First-principles data

With SevenNet-l3i5 (machine-learned potential), we obtain for Ge2SnSi3N8 (C2) a longitudinal speed of sound in a polycrystal of 8.288 km/s, a transverse speed of sound in a polycrystal of 4.448 km/s and an elastic Debye temperature of 658.5 K. With GGA-PBEsol, we obtain for MgZn2CdO4 (Pm) a longitudinal speed of sound in a polycrystal of 5.640 km/s, a transverse speed of sound in a polycrystal of 2.482 km/s and an elastic Debye temperature of 356.0 K. With PET-MAD-S 1.6 (machine-learned potential), we obtain for beta-mercury sulfide (F-43m) a longitudinal speed of sound in a polycrystal of 3.061 km/s, a transverse speed of sound in a polycrystal of 1.255 km/s and an elastic Debye temperature of 142.5 K. Experimentally, HgS (cinnabar, P3121) has a longitudinal speed of sound of 2.4 km/s and a transverse speed of sound of 1.27 km/s. Experimentally, HgS (phase not stated) has a Debye temperature of 152 K (calorimetric, extrapolated to 0 K). With GGA-PBE, we obtain for Na3AgLi4S4 (P-43m) a longitudinal speed of sound in a polycrystal of 4.845 km/s, a transverse speed of sound in a polycrystal of 2.389 km/s and an elastic Debye temperature of 297.1 K. With GGA-PBE, we obtain for zinc-blende cadmium selenide (F-43m) a longitudinal speed of sound in a polycrystal of 3.495 km/s, a transverse speed of sound in a polycrystal of 1.674 km/s and an elastic Debye temperature of 180.7 K. In the lab, CdSe (P63mc) shows a longitudinal speed of sound of 3.63 km/s, a transverse speed of sound of 1.59 km/s and a Debye temperature of 180 K. With GGA-PBEsol, we obtain for half-Heusler VFeSb a longitudinal speed of sound in a polycrystal of 5.712 km/s, a transverse speed of sound in a polycrystal of 2.816 km/s and an elastic Debye temperature of 376.7 K. Calculations on A15 Nb3Si with GGA-PBE yield a longitudinal speed of sound in a polycrystal of 6.086 km/s, a transverse speed of sound in a polycrystal of 3.166 km/s and an elastic Debye temperature of 412.8 K. Experimentally, it has a Debye temperature of 310 K (A15). Calculations on Si4Ge3C (P-43m) with GGA-PBE yield a longitudinal speed of sound in a polycrystal of 6.806 km/s, a transverse speed of sound in a polycrystal of 4.112 km/s and an elastic Debye temperature of 512.2 K. With r²SCAN, we obtain for CsSbO3 (Pm-3m) a longitudinal speed of sound in a polycrystal of 6.178 km/s, a transverse speed of sound in a polycrystal of 3.821 km/s and an elastic Debye temperature of 518.8 K. Calculations on Ga3Al3AsP2Sb3 (P31m) with PET-MAD-S 1.6+D3(BJ) (machine-learned potential) yield a longitudinal speed of sound in a polycrystal of 5.019 km/s, a transverse speed of sound in a polycrystal of 2.815 km/s and an elastic Debye temperature of 320.9 K. Calculations on ZnTe (zinc telluride) with LDA yield a longitudinal speed of sound in a polycrystal of 3.901 km/s, a transverse speed of sound in a polycrystal of 2.100 km/s and an elastic Debye temperature of 232.9 K. In the lab, ZnTe (F-43m) shows a longitudinal speed of sound of 3.8 km/s (298 K) and a Debye temperature of 225 K (from low-temperature elastic constants, on a single crystal). Calculations on Ag (silver) with EAM (force field) yield a longitudinal speed of sound in a polycrystal of 3.707 km/s, a transverse speed of sound in a polycrystal of 1.688 km/s and an elastic Debye temperature of 219.9 K. Experiment gives it a longitudinal speed of sound of 3.6 km/s (approximate), a transverse speed of sound of 1690 m/s (fcc) and a Debye temperature of 225 K (bulk).